PBE+D3(BJ) predicts that Cu in Im-3m has an atomic volume of 11.4 Å^3/atom. As measured, Cu (Fm-3m) has a volume of 11.81 Å³/atom (diffraction). GW (G0W0 from LDA) predicts that cuprite Cu2O has a theoretical minimum direct band gap of 1.384 eV. In the lab, Cu2O (Pn-3m) shows a band gap of 2.1 eV (298 K). DFT (LDA) gives NbWSe3Te in #156 ((0001) biaxial strain, ε = -3%) a theoretical VBM–CBM gap of 0.00 eV. DFT-r2SCAN gives Ga4O4TeSe in #65 an atomic volume of 14.2 Å^3/atom.